Calculated properties

- Cd2SrWO6 in C2/m: GGA-PBEsol ε(0) 63.1
- CuCNSe in P6₃mc, on the lattice of CuCNS: r2SCAN+D3(BJ) ε(0) 6.4
- TaCa₂RbO₅ in Immm: r²SCAN ε(0) 21.5
- InBN₂ in I4̄2d: GGA-PBEsol ε(0) 14.3
- Al₃InP₂As₂ in R3m: GGA-PBEsol ε(0) 11.8
- SrBaPH in P6₃mc: r²SCAN ε(0) 13.0
- Cs2Zn2SnTe4 in C2/m: GGA-PBEsol (remark: doubtful) ε(0) 19.8
- NbFr₂SeCl₅ in I4mm, -1.5% uniaxial strain along [001]: GGA-PBEsol ε(0) 7.3
- InKCl₃ in R3: r²SCAN ε(0) 9.6
- Al₇As₅Sb₂ in R3m: GGA-PBEsol (remark: doubtful) ε(0) 12.3
- Pt₃Ti₂ZrSi₃ in P3m1, +2% biaxial strain in the (0001) plane: r²SCAN ε(0) 21.5
- NbTl₃O₄ in Imm2, at 2 GPa: r²SCAN ε(0) 16.2
- ordered AlP₀.₅Sb₀.₅ in Pmc2₁, +1.2% uniaxial strain along [001]: r²SCAN (remark: doubtful) ε(0) 10.9
- ordered Ba₀.₂₅Ca₀.₇₅Te in Cmmm: r²SCAN ε(0) 12.5
- AuAgF6 in R-3: GGA-PBEsol (remark: doubtful) ε(0) 18.0
- RhMgCsCl₆ in P312: r2SCAN+D3(BJ) ε(0) 5.2
- BiO₂ in C2/c: GGA-PBEsol ε(0) 30.3
- AgCuSc₂Se₄ in Cm, at 1.5 GPa: GGA-PBEsol (remark: doubtful) ε(0) 20.7
- CoPSe in P2₁3: PBEsol+U ε(0) 23.6
- CsRbMg3SiAs4 in P2, +1.5% shear strain between [010] and [100]: r²SCAN ε(0) 11.8
- HfLi₂BaSe₃S in Cm: GGA-PBEsol ε(0) 10.3
- CuNaC₂ in P4/mmm, +2% biaxial strain in the (110) plane, other dimensions held: GGA-PBEsol (remark: doubtful) ε(0) 6.8
- BaHBrCl in Pm: r2SCAN+D4 ε(0) 7.9
- InNaO₂ in P6₃/mmc, on the lattice of NaYO2: GGA-PBEsol ε(0) 15.7
- InAgMg₂Se₄ in I4̄2m, +0.75% biaxial strain in the (100) plane: GGA-PBEsol (remark: doubtful) ε(0) 9.3
- Ag₂MgSiS₄ in I4̄2m, at 4 GPa: r2SCAN+D3(BJ) ε(0) 7.3
- ordered Sc₀.₄Al₀.₆N in Imm2: GGA-PBEsol ε(0) 10.9 [experiment: Sc0.4Al0.6N (wurtzite, P63mc): static permittivity = 28 (film, along c, resonator static capacitance fitted with FEM)]
- VCsOBrCl₃ in P1, -2% biaxial strain in the (100) plane: r²SCAN (remark: doubtful) ε(0) 6.4
- InLi₂Br₃ in P4̄m2, at 4 GPa: GGA-PBEsol ε(0) 14.6
- RbKP2F8 in C2: GGA-PBEsol ε(0) 7.4
- AlLiO₂ in I4̄2d: GGA-PBEsol ε(0) 6.1
- ordered MgS₀.₆Se₀.₄ in Cm, +2.4% biaxial strain in the (001) plane: r²SCAN ε(0) 6.6